1. TlYS2 (R-3m): GW (G0W0@PBEsol) calculated electronic band gap 2.22 eV
2. SrCaHfZrO6 (F-43m): HSE06@PBE calculated electronic band gap 5.38 eV
3. LaTaO4 (Cmmm): DFT (LDA) calculated electronic band gap 2.27 eV
4. Nb4CN2 (I4/mmm), under biaxial strain of -0.75% in the (001) plane: DFT (PBEsol) calculated electronic band gap 0.00 eV
5. ordered InP0.5As0.5 (I-42d), ε_[001] = +1%, uniaxial: hybrid DFT (HSE06) calculated electronic band gap 0.62 eV
6. Ba3Mn2O8 (R-3m), ε_[0001] = +1.5%, uniaxial: r2SCAN+rVV10 calculated electronic band gap 1.61 eV
7. W3SnSSe7 (P3m1), -2.4% biaxial (0001) strain at constant perpendicular cell length: DFT (PBE) calculated electronic band gap 0.00 eV
8. Ge2CO2 (I-4m2), under biaxial strain of -2.4% in the (001) plane: DFT (LDA) calculated electronic band gap 1.85 eV
9. Cd2SSe (P3m1), P3m1 order with 38% unlike pairs: PBE0@PBE calculated electronic band gap 2.29 eV
10. Al4P2AsSb (Pmm2), +0.5% uniaxial strain along [100]: PBE0@PBE calculated electronic band gap 1.87 eV
11. CoNi3Si8 (C2/m), +2% biaxial (100) strain at constant perpendicular cell length: DFT (r2SCAN) calculated electronic band gap 0.00 eV
12. Ga2YN3 (Immm): hybrid DFT (HSE06) calculated electronic band gap 1.87 eV
13. 1T-TiSe2, under biaxial strain of -0.8% in the (0001) plane: DFT (PBEsol) calculated electronic band gap 0.00 eV [measured: unstrained TiSe2 (1T, normal state (1x1x1), P-3m1): band gap 0.08 eV (300 K, ARPES)]
14. FeS, atomically thin sheet, +1.5% in-plane uniaxial strain perpendicular to the shortest lattice vector: DFT (LDA) calculated electronic band gap 0.00 eV
15. ordered Cs0.5Rb0.5CaI3 (P4/mmm): DFT (PBEsol) calculated electronic band gap 3.55 eV
16. ordered PbS0.25Se0.5Te0.25 (Pmm2): TPSS (remark: doubtful: so small a gap may close between the k-points) calculated electronic band gap 0.07 eV
17. Ta2W3CN4 (P-6m2): DFT (r2SCAN) calculated electronic band gap 0.00 eV
18. GaTe, atomically thin sheet, constrained to the GaSe lattice: PBE0@PBE calculated electronic band gap 2.15 eV
19. ordered AlSe0.5S0.5 (P-6m2), under biaxial strain of +2.4% in the (0001) plane: PBE+D3(BJ) calculated electronic band gap 1.06 eV
20. K2TiMoO6 (P4/mmm): DFT (PBEsol) calculated electronic band gap 0.00 eV
21. ZnIn2SnO6 (P-6m2): HSEsol calculated electronic band gap 0.17 eV
22. IrCo7 (P-6m2), under biaxial strain of -1.5% in the (0001) plane: DFT (PBEsol) calculated electronic band gap 0.00 eV
23. LiNaBr2 (P4/mmm): HSE06@PBE calculated electronic band gap 3.92 eV
24. CdZnO2 (R3m), +1% biaxial strain in the (11-20) plane: PBE+D4 calculated electronic band gap 0.00 eV